Calculated properties

According to r²SCAN, Pd3PtAg2 in P21/m has a d_NN(Pd–Pt) of 2.77 Å, a nearest-neighbour Ag–Ag distance of 2.78 Å and a nearest-neighbour Pd–Pd distance of 2.78 Å.

At the r²SCAN level, monoclinic Ti-Pd-Au compound Ti2Pd3Au2 in C2/m shows a bare plasma frequency ω_pl of 3.27 eV, a v_F,rms of 3.20 ×10⁵ m/s, a product of resistivity and mean free path of 16.1 ×10⁻¹⁶ Ω m², an ω_p,min of 2.88 eV, a maximum Drude plasma frequency of 3.52 eV and a resistivity scaling figure of merit ρλ for the best axis of 14.2 ×10⁻¹⁶ Ω m².

According to HSE06, SrHgAl2Br8 in R-3 has a calculated VBM–CBM gap of 3.72 eV.

At the r²SCAN shifted to the HSE06 gap level, CaY2Si3O10 in P-1 shows a direct absorption onset at α = 1 μm⁻¹ of 7.26 eV, a calculated absorption onset relative to the band gap of 0.44 eV, a direct absorption onset at α = 10 μm⁻¹ of 7.87 eV, a 589 nm absorption coefficient due to k-conserving transitions of 0.00 per μm and an ideal solar cell efficiency η (thickness L = 0.5 μm, direct absorption) of 0.0 %.

According to r²SCAN, tetragonal Ta-V-Ir compound TaV2Ir in P42/mmc has a L* value of 85, a CIELAB a* of -1, a color parameter b* of 2 and a CIELAB chroma of 3.

According to r²SCAN, tetragonal Sr2IrAuC (strontium iridium gold carbide) in P4/mmm has a bulk modulus K of 74 GPa.

According to r²SCAN+rVV10, monoclinic KYCuS3 (potassium yttrium copper sulfide) in P21/m has an imaginary part of the interband dielectric function at 0.5 eV of 6.7, an imaginary part of the interband dielectric function at 0.75 eV of 4.1, an imaginary part of the interband dielectric function at 1 eV of 1.9, an imaginary part of the interband dielectric function at 1.25 eV of 1.0, an imaginary part of the interband dielectric function at 1.5 eV of 0.98 and an imaginary part of the interband dielectric function at 2 eV of 1.5.

At the r²SCAN level, tetragonal ordered Ta0.8Nb0.2Rh in P4/mmm shows a volume of 15.6 A^3/atom.

At the r²SCAN+rVV10 level, trigonal CsKPaCl6 (cesium potassium protactinium chloride) in P-31c shows a site-resolved magnetic moment (Pa) of 0.92 μB.

According to r²SCAN, NaEuPd2Sn4 in Amm2 has a N(E_F) including spin-orbit coupling of 0.56 per eV per atom.

According to HSE06, RbZn(HSeO3)2Cl in P2/c has a calculated VBM–CBM gap of 5.90 eV.

At the r²SCAN+rVV10 level, monoclinic C12H14CdCl2N2 in P21/c shows a mean Bader basin volume V_Bader of N of 13.6 Å³, a mean Bader basin volume V_Bader of H of 6.3 Å³, a mean Bader basin volume V_Bader of Cd of 15.7 Å³, a mean Bader basin volume V_Bader of C of 10.1 Å³ and a mean Bader basin volume V_Bader of Cl of 31.3 Å³.

At the r²SCAN+rVV10 level, monoclinic ordered Sr0.5Ca0.5LaSe2 in P2/m shows an unscreened Drude plasma frequency ħω_p of 3.74 eV, a lowest of the three principal unscreened plasma energies of 3.25 eV, a first (lowest) plasmon energy of 1.56 eV, a width of the transparency window above the plasmon of 0.00 eV, a total solar absorptance of an opaque surface of 62 % and a T_lum (film thickness 10 nm) of 82 %.

At the r²SCAN level, orthorhombic PtTe (platinum telluride) in Cmcm shows a volume of 22.3 A^3/atom. When PtTe (P63/mmc) is measured, the volume is 19.93 Å³/atom (diffraction).

According to r²SCAN, hexagonal Sc-Ti-Zn compound ScTi2Zn6 in P6/mmm has a normalized volume derivative of the magnetic moment, (V/M)(dM/dV) of 2.01 and a bulk modulus under hydrostatic loading of 99.2 GPa.

According to r²SCAN shifted to the HSE06 gap, Rb3GeF7 in R-3m has an ordinary-ray index of refraction at a wavelength of 589 nm of 1.41 and an index of refraction along c at a wavelength of 589 nm of 1.42.

According to r²SCAN, L21 Mn2TiAl has a d_NN(Mn–Al) of 2.59 Å and a d_NN(Mn–Ti) of 2.59 Å.

According to HSE06, orthorhombic Y3RuPt2InSn2 in Amm2 has a calculated VBM–CBM gap of 0.00 eV.

At the r²SCAN with spin–orbit coupling level, tetragonal BaZrSeS2 in P4/mmm shows a k-linear conduction-band spin-splitting coefficient of 0.00 eV Å.

According to HSE06, monoclinic KCrP2O5S2 in C2 has a calculated direct band gap of 3.82 eV.

At the r²SCAN+U level, monoclinic CaLa2Cr2Ti2O12 in C2 shows a total magnetic moment per atom of 0.00 μB per atom.

At the r²SCAN+rVV10 level, triclinic C17H16OS in P-1 shows a 3p-projected electron count per S site in the occupied bands of 4.1 and a normalized first moment of the occupied S 3p projected density of states about the VBM of -2.05 eV.

According to r²SCAN, HfTa4Mo5 in P4/mmm has an imaginary part of the interband dielectric function at 3 eV of 18 and an imaginary part of the interband dielectric function at 5 eV of 16.

At the r²SCAN+rVV10 level, rhombohedral TlScIn2Cl6 (thallium scandium indium chloride) in R-3 shows a volume of 29.2 A^3/atom.

At the r²SCAN+rVV10 level, Cu2ZrTe3 in P21/m shows a volume of 25.9 A^3/atom.

According to r²SCAN+rVV10, monoclinic Rb3HoTm2S6 (rubidium holmium thulium sulfide) in C2/m has a volume of 26.2 A^3/atom.

At the r²SCAN level, Ca2NiZn in P21/m shows an average net Bader charge per Ca atom of 1.29 e, an average net Bader charge per Ni atom of -1.51 e and an average net Bader charge per Zn atom of -1.06 e.

According to r²SCAN+U, CoAlTeO6 in C2/c has a mean Bader basin volume V_Bader of Co of 8.0 Å³, a mean Bader basin volume V_Bader of Al of 3.1 Å³, a mean Bader basin volume V_Bader of Te of 8.3 Å³ and a mean Bader basin volume V_Bader of O of 11.9 Å³.

According to r²SCAN, rhombohedral Mg-Ni-Sn compound Mg4Ni5Sn6 in R3m (remark: metallic, and in good metals electrons carry most of the heat) has a Pugh's ductility index (B/G) of 2.05, a longitudinal elastic wave velocity (v_l) of 4.75 km/s, a transverse sound velocity of 2.58 km/s, an average speed of sound of 2.88 km/s, a θ_D of 323 K and an amorphous limit of the lattice thermal conductivity of 0.78 W/mK.

According to r²SCAN, HoAl in Pbcm has an imaginary part of the interband dielectric function at 3 eV of 12 and an imaginary part of the interband dielectric function at 5 eV of 8.0.

According to r²SCAN, trigonal Ba-La-Pd-Zn compound BaLaPd2Zn2 in P-3m1 has a principal EFG component V_zz at the Ba site of -7.86 ×10²¹ V/m², a η_Q(Ba) of 0.00, a size of the Ba NMR quadrupolar coupling C_Q of 44.8 MHz, a frequency of the uppermost Ba NQR line of 22.4 MHz, a principal EFG component V_zz at the La site of 3.11 ×10²¹ V/m² and a η_Q(La) of 0.00.

According to r²SCAN, tetragonal BaAu2Si2 (barium gold silicide) in P4/nmm has a mean Bader basin volume V_Bader of Ba of 23.9 Å³, a mean Bader basin volume V_Bader of Au of 24.4 Å³ and a mean Bader basin volume V_Bader of Si of 16.9 Å³.